Cs<sub>2</sub>Al<sub>2</sub>As<sub>2</sub>O<sub>9</sub> in P-1, No. 2, Sn-on-As substitution (Sn<sub>As</sub>), 1 out of 8
functional: PBE0-1/3
computed HOMO-LUMO gap: 4.629 eV
M<sub>tot</sub> per cell: 1 μB
largest atomic spin magnetic moment: 0.762 μB

Heusler Co<sub>2</sub>MnGa in Fm-3m, No. 225, Ge-on-Ga substitution (Ge<sub>Ga</sub>), 1 out of 8
functional: LDA
average DOS within approximately ±0.4 eV of the Fermi level: 0.636 states/eV per atom
spin polarization ratio near the Fermi energy: 65.11 %
M<sub>tot</sub> per cell: 33.26 μB
largest atomic spin magnetic moment: 2.639 μB

CsZn4PAs2 in #123
functional: PBEsol
computed energy gap: 0.0 eV

(11-20) rhombohedral strontium uranate surface, 3.9 Å thick film
functional: r2SCAN+D3(BJ)-ATM
E<sub>surf</sub>: 0.8 J m-2

(010) TaW<sub>3</sub> surface in Immm, No. 71, 4.5 Å thick film
functional: WC
remark: doubtful: it includes the strain energy of another functional's geometry
E<sub>surf</sub>: 3.3 J m-2

NbPd<sub>2</sub> in Immm, No. 71, Bi-on-Nb substitution (Bi<sub>Nb</sub>), 1 out of 9
functional: optB88-vdW
remark: doubtful: it includes the strain energy of another functional's geometry
substitutional energy: 2.1 eV

ordered Mg<sub>0.5</sub>Cd<sub>0.25</sub>Hg<sub>0.25</sub>Se<sub>0.25</sub>Te<sub>0.75</sub> in Pm, No. 6
functional: r2SCAN
computed energy gap: 1.4 eV

ZnTeMoO<sub>6</sub> in P2<sub>1</sub>2<sub>1</sub>2, No. 18
functional: rVV10
atomic volume: 13 Å³ per atom
lab value: volume 13.16 Å³/atom (293 K, diffraction)

ordered SnS<sub>1.5</sub>Te<sub>0.5</sub> in P1, No. 1
functional: rVV10
average DOS within approximately ±0.4 eV of the Fermi level: 0.238 states/eV per atom

Ti<sub>17</sub>Sn in Cmme, No. 67, dopants on mutually distant sites
functional: r2SCAN
d<sub>min</sub>(Sn–Sn): 5.390 Å

Mg<sub>4</sub>Pd<sub>3</sub>Au in R-3m, No. 166
functional: HISS
average DOS within approximately ±0.4 eV of the Fermi level: 0.284 states/eV per atom

ordered In<sub>0.75</sub>Al<sub>0.25</sub>As<sub>0.25</sub>Sb<sub>0.75</sub> in P3m1, No. 156, Sn-on-Al substitution (Sn<sub>Al</sub>), 1 out of 4
functional: r2SCAN
lattice parameter a: 4.513 Å
length of lattice vector c: 14.75 Å
mean dopant–neighbour distance over the 4 closest atoms: 2.859 Å
relative variation of the volume per atom: 1.659 %

PdTl<sub>2</sub>Cl<sub>6</sub> in Fm-3m, No. 225
functional: TASK
computed energy gap: 1.8 eV

YSc<sub>3</sub>Al<sub>4</sub> in Im-3m, No. 229
functional: HSE03
remark: doubtful: it includes the strain energy of another functional's geometry
energy relative to the composition-weighted average of YAl and ScAl in their Pm-3m forms: 30.43 meV atom⁻¹

ordered Cs<sub>1.5</sub>K<sub>0.5</sub>TeCl<sub>4</sub>I<sub>2</sub> in P-4m2, No. 115
functional: HSE06
median energy of optical excitations: 5.523 eV

Sr<sub>2</sub>PdCu<sub>4</sub>Sb<sub>3</sub> in P-4m2, No. 115
functional: r2SCAN
lattice parameter a: 4.436 Å
length of lattice vector c: 10.70 Å

α-tin
functional: LDA
average DOS within approximately ±0.4 eV of the Fermi level: 0.090 states/eV per atom

wolframite-type nickel molybdate in P2/c, No. 13
functional: MGGAC
largest atomic spin magnetic moment: 1.658 μB
lab value: NiMoO4 (C2/m): ordered moment 1.45 μB (for Ni, 1.5 K, neutron powder diffraction)

(010) FePdSb<sub>4</sub> surface in P2<sub>1</sub>/c, No. 14, 12.7 Å thick film
functional: HSE06
remark: doubtful: the cells may differ in a second way, such as a distortion that only some of them made, so their differences needn't come from the stated change
average DOS within approximately ±0.2 eV of the Fermi level: 0.223 states/eV per atom

Zr<sub>3</sub>SSe<sub>4</sub>Te in P3m1, No. 156, I-on-S substitution (I<sub>S</sub>), 1 out of 4
functional: HISS
average DOS within approximately ±0.4 eV of the Fermi level: 0.200 states/eV per atom

NiNb<sub>2</sub>S<sub>4</sub>Se<sub>2</sub>, Sb-on-S substitution (Sb<sub>S</sub>) (next to 3 Nb) in a sheet, 1 out of 12
functional: BEEF-vdW
remark: doubtful
WF: 5.3 eV

HfTi<sub>2</sub>MoN<sub>4</sub> in P-3m1, No. 164
functional: r2SCAN
formation energy per atom: -1.3 eV per atom

(110) Y<sub>2</sub>PdGa surface in Fm-3m, No. 225, 9.9 Å thick film
functional: r2SCAN+D3(BJ)-ATM
WF: 3.4 eV

ZrGeSiN4 in No. 24, Al on the Ge site (AlGe), 1 out of 4
functional: r2SCAN
lattice parameter a: 6.080 Å
b-axis length: 7.014 Å
length of lattice vector c: 7.400 Å
mean dopant–neighbour distance over the 4 closest atoms: 1.887 Å
relative variation of the volume per atom: 0.755 %